When ZrCo6Ge3Si3 (P-6m2) (+2.4% biaxial strain in the (0001) plane) is calculated with DFT-PBEsol, the atomic volume is 12.7 A^3/atom.
When NbSiC2 (P-3m1) is calculated with rev-vdW-DF2, the density of states N(E) averaged over approximately E_F ± 0.2 eV is 0.195 states/eV per atom.
We ran HSE06@PBE on GaAl2N3 (P3m1) (+1% uniaxial strain along [0001]) and found that its theoretical band-gap energy is 4.24 eV. Measurements on GaAl2N3 (alloy, P63mc) find a band gap of 4.87 eV (film, optical transmittance and reflectance).
When TiSi (Cmmm) (+1.5% biaxial strain in the (001) plane) is calculated with DFT (LDA) (remark: doubtful), the total energy per atom referenced to zero strain is 3.684 meV/atom.
We ran DFT (LDA) on Hf2Si3C5 (P3m1) (remark: doubtful) and found that its directional harmonic mean hole mass ⟨1/m_h*⟩⁻¹ is 1.505 m_e.
We ran DFT-PBEsol on MnS2 (Pnnm) (+1.5% uniaxial strain along [100]) and found that its atomic volume is 13.6 A^3/atom. In the lab, unstrained MnS2 (Pa-3) shows a volume of 18.76 Å³/atom (diffraction).
We ran DFT-r2SCAN on a 2D form of ordered Hf0.5Zr0.5S2 (+3% biaxial strain in its plane) and found that its mean NN distance is 2.572 Å, its distance between the outermost atomic planes is 2.784 Å, its minimum first-shell distance around Hf is 2.562 Å and its longest Hf bond length in the first coordination shell is 2.572 Å.
We ran DFT-PBEsol on Mn2FeSSe2 (P3m1) and found that its ρ_calc is 6.263 g/cc, its mean NN distance is 2.421 Å, its cell length a is 3.571 Å, its c-axis length is 8.541 Å and its ⟨d⟩ from the Fe site to its 3 NNs is 2.210 Å.
When ordered In0.25Sc0.5Al0.25N (P2/m) is calculated with DFT-PBE, the E_f is -1.06 eV per atom.
We ran DFT-PBEsol on ordered LiCa2Zn0.5Cd0.5 (R-3m) and found that its atomic volume is 26.9 A^3/atom.
When RuCoTiSi6 (I4mm) is calculated with DFT-PBE, the ρ_calc is 4.721 g/cc, the mean NN distance is 2.413 Å, the cell length a is 3.575 Å, the c-axis length is 20.72 Å and the ⟨d⟩ from the Ti site to its 8 NNs is 2.637 Å.
We ran SevenNet-l3i5 (machine-learned potential) on ordered PbS0.5Se0.5 (R-3m) (started as R-3m) and found that its E_f is -0.55 eV per atom.
We ran DFT (LDA) on InBPAs (Pmm2) and found that its density of states N(E) averaged over approximately E_F ± 0.4 eV is 0.131 states/eV per atom and its energy difference ΔE with respect to the Pm ordered configuration is -2.344 meV/atom.
When HfSiSe (P4/nmm) (+2% biaxial strain in the (001) plane) is calculated with DFT-PBEsol, the cell length a is 3.659 Å, the c-axis length is 8.080 Å, the ρ_calc is 8.765 g/cc, the mean NN distance is 2.707 Å, the minimum first-shell distance around Se is 2.766 Å and the longest Se bond length in the first coordination shell is 3.229 Å. In the lab, unstrained HfSiSe (P4/nmm) shows a = 3.63, c = 8.32 Å. In the lab, unstrained HfSiSe (tetragonal, P4/nmm) shows a density of 8.65 g/cm³ (X-ray density).
When Ba3ZnP2S (P4/mmm) (at 1.5 GPa) is calculated with DFT-PBE (remark: without LO-TO splitting), the highest Γ-point phonon frequency is 417 cm^-1.
When HfSiO4 (Cmmm) is calculated with DFT-PBE (remark: doubtful: it includes the strain energy of another functional's geometry), the E_f is -2.85 eV per atom. In experiments on HfSiO4 (I41/amd), the formation enthalpy is -2050 kJ/mol (powder, 298 K, drop solution calorimetry).
When LiAsO3 (R-3c) (+1.5% biaxial strain in the (0001) plane, other dimensions held) is calculated with GLLB-SC (remark: doubtful), the directional harmonic mean hole mass ⟨1/m_h*⟩⁻¹ is 1.933 m_e.
When HfV (P-6m2) is calculated with PET-OMat-S (machine-learned potential), the atomic volume is 18.3 A^3/atom.
We ran SevenNet-0 (machine-learned potential) on BaMnCoAs2 (I-4m2) and found that its atomic volume is 20.6 A^3/atom.
We ran PET-OMAD-S (machine-learned potential) on a 2D form of HfSSe (remark: without LO-TO splitting) and found that its highest Γ-point phonon frequency is 301 cm^-1.
When ordered Ga0.8Al0.2P (Cm) (+1% biaxial strain in the (001) plane) is calculated with SevenNet-0 (machine-learned potential), the total energy per atom referenced to zero strain is 1.358 meV/atom and the average in-plane stress (σ_xx + σ_yy)/2 (tensile > 0) is 1.065 GPa.
We ran Stillinger-Weber (force field) on CdZnS2 (I-42d) and found that its atomic volume is 22.2 A^3/atom.
When Rb3Sb (Fm-3m) (at 2 GPa) is calculated with DFT (LDA) (remark: without LO-TO splitting), the highest Γ-point phonon frequency is 104 cm^-1.
When ordered CuIn0.5Ga0.5O2 (P-3m1) (+2.4% biaxial strain in the (0001) plane) is calculated with PBEsol+U, the theoretical min. direct gap is 1.345 eV.
We ran DFT-PBE on ordered Sn0.75Si0.25C (Amm2) (Imm2 order) and found that its E_f is 0.60 eV per atom.
When CaSe2 (I4/mmm) (+1% uniaxial strain along [001]) is calculated with PBE+D3(BJ), the total energy per atom referenced to zero strain is 0.289 meV/atom and the tension-positive uniaxial stress is 0.410 GPa.
We ran PET-MAD-S 1.6 (machine-learned potential) on PbZnTe2 (P-4m2) (remark: without LO-TO splitting) and found that its highest Γ-point phonon frequency is 159 cm^-1.
When ordered LiCd0.5Zn0.5P (R3m) (-4.5% uniaxial strain along [1-100]) is calculated with DFT-PBE, the directional harmonic mean hole mass ⟨1/m_h*⟩⁻¹ is 0.244 m_e, the total energy per atom referenced to zero strain is 12.14 meV/atom and the tension-positive uniaxial stress is -4.925 GPa.
We ran DFT-r2SCAN on Ca2AlTaO6 (P4/mmm) and found that its directional harmonic mean hole mass ⟨1/m_h*⟩⁻¹ is 1.213 m_e.
We ran LDA (VWN) on AuCuNiSn (F-43m) and found that its density of states N(E) averaged over approximately E_F ± 0.2 eV is 0.466 states/eV per atom and its mean carrier speed at the Fermi energy is 7.050 10⁵ m/s.
We ran PET-MAD-S 1.6+D3(BJ) (machine-learned potential) on a sheet of AlGa5Se6 (+0.75% biaxial strain in its plane) and found that its total energy per atom referenced to zero strain is 1.054 meV/atom and its average in-plane stress σ_2D (+ tensile, − compressive) is 0.726 N/m.
We ran PET-OMAD-S (machine-learned potential) on Mg3Na2P2S (P4/mmm) and found that its E_f is -0.58 eV per atom.